DFT results

formula  space group  system  method  remark  result  experimental value
MoC  F-43m  -  PET-OMat-S (machine-learned potential)  -  E_form 0.4 eV atom⁻¹  MoC (phase not stated): formation enthalpy -2 kcal/mol, or -0.0434 eV/atom (298 K)
rutile-type IrO2  -  neutral O vacancy, 24-atom cell  DFT (PBE)  -  mean outward displacement of first-shell atoms from the defect site -0.132 Å; maximum host-atom displacement 0.210 Å  -
CoSi  -  (110) film, about 10 Å thick, with Ir for the outermost Co  DFT-LDA  -  electronic density of states near the Fermi level (within about 0.2 eV) 0.645 states/eV per atom; spin polarisation in the vicinity of the Fermi level -4.29 %; largest single-site spin moment (m_max) 0.382 Bohr magnetons  -
Ni3Sn4  C2/m  (110) surface, 3.9 Å film  DFT (PBE)  -  ⟨d_NN⟩ 2.540 Å; film thickness (nucleus to nucleus) 2.764 Å; minimum atomic pair distance r_min 2.473 Å  -
PtPdSi2  Pmn21  neutral Pd-on-Pt antisite, 32-atom cell, from the pure elements  DFT (PBE)  -  E_f 0.3 eV  -
EuFe2As2  I4/mmm  (101) surface, 3.7 Å film  DFT (PBEsol)  -  magnetic moment per atom 2.1 μB/atom  -
Al6As5Sb  P3m1  -  DFT (PBEsol)  doubtful: it includes the strain energy of another functional's geometry  E_form -0.4 eV atom⁻¹  -
In3AsSb2 (11-20)  P3m1  9.0 Å film  DFT (PBEsol)  -  surface energy σ 0.4 J m-2  -
HfSTe  P3m1  -  DFT-LDA  -  electronic density of states near the Fermi level (within about 0.2 eV) 0.243 states/eV per atom; mean Fermi velocity ⟨v_F⟩ 3.962 10⁵ m/s  -
GaAlPSb  P3m1  Al-site Hg, 11.1% Hg  PBE+D3(BJ)  doubtful  net magnetic moment of the simulation cell (spin only) 0.113 Bohr magnetons; largest single-site spin moment (m_max) 0.020 Bohr magnetons  -
CaMn2Si4O12  C2  neutral O vacancy (site 3 of 6), 38-atom cell, from the pure elements  r2SCAN meta-GGA  -  E_f 5.1 eV  -
wurtzite AlSb  -  -  DFT (PBEsol)  doubtful: it includes the strain energy of another functional's geometry  E_form -0.1 eV atom⁻¹  AlSb (F-43m): formation enthalpy -50.4 kJ/mol (298 K, tabulated standard enthalpy)
YNbB4  Pmmm  Nb-site Hf, 1 in 4  DFT (PBEsol)  -  electronic density of states near the Fermi level (within about 0.4 eV) 0.137 states/eV per atom  -
TiW3  Fm-3m  -  DFT (PBE)  -  electronic density of states near the Fermi level (within about 0.4 eV) 0.745 states/eV per atom  -
Sn4S5Se3  P3m1  Se-site Br (site 3 of 3), 11.1% Br  PBE+D3(BJ)  doubtful  net magnetic moment of the simulation cell (spin only) 0.183 Bohr magnetons; largest single-site spin moment (m_max) 0.010 Bohr magnetons  -
TiTaSi4  F222  (110) surface, 8.3 Å film  DFT (PBE)  -  surface energy σ 2.4 J m-2  -
CrSb  -  (10-10) slab, about 10 Å thick, with Ge for the outermost Sb  DFT (PBE)  -  ⟨d_NN⟩ 2.623 Å; thickness between the outermost atoms 8.086 Å; substituent–host NN distance in the slab 2.531 Å  -
In3AlO6  R3  neutral In vacancy (site 3 of 3), 40-atom cell  DFT (PBEsol)  -  mean outward displacement of first-shell atoms from the defect site 0.135 Å; maximum host-atom displacement 0.330 Å  -
In4AlAs5 (11-20)  R3m  4.2 Å film  PET-MAD-S 1.6 (machine-learned potential)  -  surface energy σ 0.5 J m-2  -
SnSiO4 (100)  Pmn21  7.4 Å film  DFT (PBE)  -  IP 6.2 eV  -
1T-SnS2  -  nanosheet, 3 layers  PBE+D3  -  IP 6.8 eV  SnS2 (P-3m1): ionisation energy 6.44 eV (single crystal, 300 K, slight surface contamination, possible band bending, XPS)
rock-salt TaC  Fm-3m  W substituting for Ta, 1 in 16  DFT (PBEsol)  -  electronic density of states near the Fermi level (within about 0.4 eV) 0.317 states/eV per atom  -
CdHgS2  -  (11-20) film, about 8 Å thick ({110} on the underlying cubic axes)  LAK  -  CBM depth below vacuum 4.6 eV  -
Pt3Ni5Si8  Pm  neutral interstitial Si, 32-atom cell, from the pure elements  DFT (PBE)  -  E_f 2.3 eV  -